When Fe2B2O5 (P-1, No. 2) is calculated with r²SCAN+U, the modulus of rigidity is 42 GPa and the Young's modulus of elasticity is 115 GPa.
When Cu2CdGeTe2Se2 (C2, No. 5) is calculated with r2SCAN, the net spin moment is 0.00 μ_B/atom.
We ran r²SCAN+U on mullite-type Bi2Fe2Al2O9 and found that its ρ_calc is 6.20 g/cm³ and its ΔE vs. competing phases is 19 meV atom⁻¹.
When the (0 3 1) facet of Co2Sc2O3S2 (Imm2, No. 44) is calculated with r2SCAN (remark: perhaps lowered by a distortion), the surface energy is 0.70 J/m^2.
When the (0001) facet of Sc3GaO6 (R-3, No. 148) is calculated with r2SCAN, the surface energy is 1.58 J/m^2.
We ran HSE06 on Sr2LuOsO6 (P21/c, No. 14) and found that its net spin moment is 0.00 μ_B/atom.
When ThPS (P4/nmm, No. 129) is calculated with r2SCAN, the ρ_calc is 7.55 g/cm³, the ΔE vs. competing phases is 30 meV atom⁻¹, the cohesion energy is 5.86 eV atom⁻¹ and the DOS at the Fermi level is 0.31 per eV per atom.
When SrAl4O7 (C2/c, No. 15) is calculated with the RPA on formation and cohesion (on r²SCAN's orbitals), the atomisation energy per atom within the random phase approximation (RPA) is 6.03 eV atom⁻¹ and the ACFDT-RPA formation energy is -3.39 eV atom⁻¹.
When CsSnCl3 (P21/c) is measured, the density is 3.45 g/cm³ (monoclinic, single crystal, directly measured density). When monoclinic CsSnCl3 is calculated with r²SCAN+rVV10, the ρ_calc is 3.59 g/cm³, the ΔE vs. competing phases is -15 meV atom⁻¹ and the cohesion energy is 3.36 eV atom⁻¹.
We ran r2SCAN on Bi2HgO5 (Pbca, No. 61) and found that its bulk modulus K is 81 GPa.
We ran r2SCAN on the (10-13) facet of BaAgP (P63/mmc, No. 194) and found that its surface energy is 0.73 J/m^2.
When KErSe2 (R-3m, No. 166) is calculated with G0W0@r²SCAN (remark: 4f levels left out), the lowest direct QP gap from one-shot GW starting from r2SCAN is 4.53 eV and the r2SCAN-based G0W0 direct–fundamental gap difference is 0.95 eV.
When Mn2RhPb (I-4m2, No. 119) is calculated with r2SCAN, the net spin moment is 0.00 μ_B/atom.
When the (102) surface of CuFe2GaTe4 (I-42m) is calculated with r²SCAN+rVV10, the surface energy is 0.53 J/m^2.
We ran the RPA on formation and cohesion (on r²SCAN's orbitals) on Hf2N (Pnnm) and found that its atomisation energy per atom within the random phase approximation (RPA) is 7.05 eV atom⁻¹ and its ACFDT-RPA formation energy is -1.23 eV atom⁻¹.
When Ti3Mn2In (P4/mmm) is calculated with r2SCAN, the ρ_calc is 6.79 g/cm³, the ΔE vs. competing phases is 46 meV atom⁻¹, the cohesion energy is 3.99 eV atom⁻¹ and the DOS at the Fermi level is 0.40 per eV per atom.
We ran r2SCAN on G-phase Hf6Co16Si7 and found that its volume is 12.4 Å3/atom.
As measured, LaMg2Ni (Cmcm) has a volume of 22.75 Å³/atom (diffraction). We ran r2SCAN on LaMg2Ni (Cmcm) and found that its volume is 22.3 Å3/atom.
We ran r2SCAN on Mg5TeS4 (I4/mmm, No. 139) and found that its net spin moment is 0.00 μ_B/atom.
We ran r2SCAN on LaNiGe3 (Cmmm) and found that its bulk modulus K is 98 GPa.
When Ni5SnAs (P4/mmm) is calculated with r2SCAN, the volume is 12.8 Å3/atom.
We ran r²SCAN+rVV10 on BaGa2Te2Se2 (Cccm, No. 66) and found that its net spin moment is 0.00 μ_B/atom.
When Mg4SiS6 (Cc, No. 9) is calculated with HSE06, the calculated Eg (direct) is 3.81 eV.
We ran HSE06 on RbMgBr3 (P63/mmc) and found that its calculated energy gap is 5.23 eV.